In₃Al₂SbSe₆ (C2/m, #12) was studied in PET-MAD-S 1.6 (machine-learned potential) (remark: without LO-TO splitting), where its highest zone-center phonon frequency equals 293 cm⁻¹.
Sc₂NiAg (P4/mmm, #123) was studied in SevenNet-0 (machine-learned potential) (remark: without LO-TO splitting), where its highest zone-center phonon frequency equals 232 cm⁻¹.
Within DFT-PBEsol, HfTiSi₄C₆ (Cm, #8) (remark: without LO-TO splitting) is found to have a highest zone-center phonon frequency of 798 cm⁻¹.
VPd₃ (Pm3̄m, #221) (+1.5% strain applied along the [111] axis) was studied in MEAM (force field) (remark: not the ground state; without LO-TO splitting), where its highest zone-center phonon frequency equals 258 cm⁻¹.
Within DFT-PBEsol, W2CrSi2C5 (P3m1) (remark: without LO-TO splitting) is found to have a highest zone-center phonon frequency of 792 cm⁻¹.
CuAg₃In₂ (P2/m, #10) was studied in SevenNet-l3i5 (machine-learned potential) (remark: without LO-TO splitting), where its highest zone-center phonon frequency equals 136 cm⁻¹.
Within DFT-PBEsol, Cs₂Na₂SeTe (P4mm, #99) (remark: without LO-TO splitting) is found to have a highest zone-center phonon frequency of 181 cm⁻¹.
Within PET-OMat-S (machine-learned potential), GaTaO₄ (Cmmm, #65) (remark: without LO-TO splitting) is found to have a highest zone-center phonon frequency of 794 cm⁻¹.
Fr₂NaInF₆ (Fm3̄m, #225) was studied in DFT-PBEsol (remark: without LO-TO splitting), where its highest zone-center phonon frequency equals 458 cm⁻¹.
Within DFT (r2SCAN), KH₂N (P2₁/m, #11) (remark: without LO-TO splitting) is found to have a highest zone-center phonon frequency of 3440 cm⁻¹. Experiment gives it a highest zone-centre phonon of 3253 cm⁻¹ (powder, 295 K, ATR FT-IR).
Within DFT (r2SCAN), zinc-blende BN (shear strain of +0.75% between the [110] and [001] directions) (remark: without LO-TO splitting) is found to have a highest zone-center phonon frequency of 1055 cm⁻¹. As measured, unstrained BN (zinc blende, F-43m) has a highest zone-centre phonon of 1055 cm⁻¹ (UV Raman).
Within DFT (r2SCAN), CuGa₃As₂Te₂ (P4̄m2, #115) (remark: without LO-TO splitting) is found to have a highest zone-center phonon frequency of 258 cm⁻¹.
ZrIrLiAl (F-43m) was studied in DFT-PBEsol (remark: without LO-TO splitting), where its highest zone-center phonon frequency equals 423 cm⁻¹.
Within hybrid DFT (HSE06), zinc-blende MgSe (F-43m) (+0.75% biaxial strain in the (111) plane) (remark: without LO-TO splitting) is found to have a highest zone-center phonon frequency of 269 cm⁻¹.
PdAu₇ (Fm3̄m, #225) was studied in EAM (force field) (remark: without LO-TO splitting), where its highest zone-center phonon frequency equals 140 cm⁻¹.
B₅P₂AsSb₂ (R3m, #160) was studied in DFT (r2SCAN) (remark: without LO-TO splitting), where its highest zone-center phonon frequency equals 785 cm⁻¹.